Computed values

Q: What does GGA-PBEsol give for the (1 1 0) facet of double perovskite LiBa2ReO6 (Fm-3m) (8.6-Å-thick slab)?
A: The ionization potential (IP) is 5.65 eV.

Q: What does HSE06@PBE give for the (0 1 0) facet of InAl3As4 (Cm) (6.1-Å-thick slab)?
A: The ionization potential (IP) is 5.63 eV.

Q: What does HSE give for a sheet of Sn2GeSe6 (C2/m) (1 ML)?
A: The ionization potential (IP) is 6.33 eV.

Q: What does GGA-PBE give for the (0001) surface of beta-Sn3N4 (P63/m) (3.4 Å film)?
A: The ionization potential (IP) is 6.28 eV.
In the lab, Sn3N4 (Fd-3m) shows an ionisation energy of 5.9 eV (film).

Task: estimate the LAK result for the (11-20) facet of SnGe2S3 (P3m1) (3.8-Å-thick slab).
Answer: ionization potential (IP) 5.10 eV

Q: What does r2SCAN+D4 give for a sheet of Sb4SeS5 (Cm) (1 ML) (remark: doubtful)?
A: The ionization potential (IP) is 5.72 eV.

Task: estimate the HSE result for the (0 1 0) facet of InGa2Al2As5 (Cm) (8.2-Å-thick slab).
Answer: ionization potential (IP) 5.56 eV

Q: What does DFT-LDA give for the (0 1 0) facet of Cu2GeSe3 (Cc) (11.8-Å-thick slab)?
A: The ionization potential (IP) is 4.98 eV.

Task: estimate the PBE+D3(BJ) result for the (11-20) surface of GeSiCSn (P3m1) (3.8 Å film).
Answer: ionization potential (IP) 4.73 eV

Q: What does r2SCAN+rVV10 give for a sheet of α-SnS (Pnma) (2 layers)?
A: The ionization potential (IP) is 4.56 eV.
In the lab, SnS (Pnma) shows an ionisation energy of 4.71 eV (single crystal, 300 K, XPS).

Task: estimate the r²SCAN result for a sheet of GeBiInTe4 (R3m) (2 layers thick) (remark: doubtful).
Answer: ionization potential (IP) 4.87 eV

Task: estimate the r2SCAN+D4 result for the (11-20) facet of InGa2AsSb2 (P3m1) (4.4-Å-thick slab).
Answer: ionization potential (IP) 5.22 eV

Task: estimate the DFT-LDA result for the (1 1 0) facet of β-SiC (d_slab = 12.4 Å, hydrogen termination).
Answer: ionization potential (IP) 5.19 eV

Q: What does GGA-PBEsol give for the (1 0 0) facet of RbAuO2 (Cmcm) (11.8-Å-thick slab)?
A: The ionization potential (IP) is 3.71 eV.

Q: What does PBE0@PBE give for the (11-20) facet of CdZnTe2 (P3m1) (13.3-Å-thick slab)?
A: The ionization potential (IP) is 6.07 eV.

Q: What does PBE0@PBE give for a sheet of Na2H6SnO6 (R-3) (2 layers thick)?
A: The ionization potential (IP) is 7.62 eV.